First-principles data

Within DSH, HInS₂ (R3m, #160) is found to have a calculated smallest direct gap of 3.905 eV.
CdBe₄S₂Se₃ (Imm2, #44) (ε_[010] = -3%, uniaxial) was studied in LDA, where its calculated smallest direct gap equals 1.729 eV.
Within TASK, Zr2SnS2Se4 (P3m1) (+2.4% uniaxial strain along [11-20]) is found to have a calculated smallest direct gap of 1.446 eV.
NaLuO₂ (P6₃/mmc, #194) (ε_[1-100] = -1%, uniaxial) was studied in r2SCAN, where its calculated smallest direct gap equals 4.129 eV.
Within HSE06, Cd4S2SeTe (I-42m) is found to have a calculated smallest direct gap of 1.567 eV.
Within r2SCAN, ordered Ba₀.₂₅Sr₀.₇₅O (Pm-3m, #221) (2 GPa) is found to have a calculated smallest direct gap of 2.850 eV.
Within HSE06, CdBeSe₂ (Cm, #8) is found to have a calculated smallest direct gap of 2.485 eV.
orthorhombic perovskite potassium niobate (+0.8% equibiaxial strain in (010)) was studied in PBEsol, where its calculated smallest direct gap equals 2.776 eV.
In experiments on ZnTe (P63mc), the band gap is 2.3 eV (nanostructure, micro-photoluminescence of single nanowires at room temperature). hexagonal zinc telluride (P6₃mc, #186) (+2.4% biaxial strain in (0001), no Poisson relaxation) was studied in TASK, where its calculated smallest direct gap equals 2.425 eV.
MgCd₂ZnSO₃ (Pm, #6) (ε = +1.6% along [010], all other strain components zero) was studied in HSE06, where its calculated smallest direct gap equals 1.772 eV, its energy relative to the unstrained cell equals 1.746 meV/atom and its uniaxial stress, positive in tension equals 2.188 GPa.
Within GW (G₀W₀@HSE06), CsGaSe2 (C2/c) is found to have a calculated smallest direct gap of 4.432 eV.
Within SCAN+rVV10, CsPbBr₃ (cesium lead bromide) (I4/mcm, #140) is found to have a calculated smallest direct gap of 2.096 eV.
Cd2Pb2SnS5 (R3m) (on the lattice of Mg2Pb2SnS5) was studied in PBEsol+U, where its calculated smallest direct gap equals 0.578 eV.
Within PBEsol+U, Cd₇S₆Se (R3m, #160) is found to have a calculated smallest direct gap of 0.612 eV.
BePb₂Zn₂Te₅ (R3m, #160) was studied in r2SCAN, where its calculated smallest direct gap equals 0.901 eV.
LaLu3S4F4 (Imm2) was studied in vdW-DF-cx, where its calculated smallest direct gap equals 2.005 eV.
Within r²SCAN+D3(BJ)-ATM, KRb₃AuICl₂ (Pm, #6) is found to have a calculated smallest direct gap of 3.652 eV.
Within PBEsol, Li₄MgN₂ (R-3m, #166) is found to have a calculated smallest direct gap of 0.324 eV.
Within r²SCAN+D3(BJ), Mg3Zn4Se7 (R3m) is found to have a calculated smallest direct gap of 2.101 eV.
ordered AgGa₀.₅Al₀.₅Se₂ (I-42m, #121) was studied in HSE06, where its calculated smallest direct gap equals 1.314 eV.
Within HSE06, CaHgC4N4S4 (I-4) is found to have a calculated smallest direct gap of 3.504 eV.
Sr₂BiSbO₆ (R-3, #148) (8 GPa) was studied in GW (G₀W₀@HSE06), where its calculated smallest direct gap equals 4.914 eV.
When GaP (P63mc) is measured, the band gap is 2.19 eV (nanostructure, film, 10 K, photoluminescence excitation). wurtzite GaP (P63mc) (-0.75% biaxial strain in the (11-20) plane) was studied in GW (G₀W₀@HSE06), where its calculated smallest direct gap equals 2.477 eV.
In the lab, SrCuSeF (P4/nmm) shows an optical gap of 2.8 eV (at an unstated temperature, by optical transmission, on a film). SrCuSeF (P4/nmm, #129) (ε = +2% along [110], all other strain components zero) was studied in r2SCAN, where its calculated smallest direct gap equals 1.653 eV.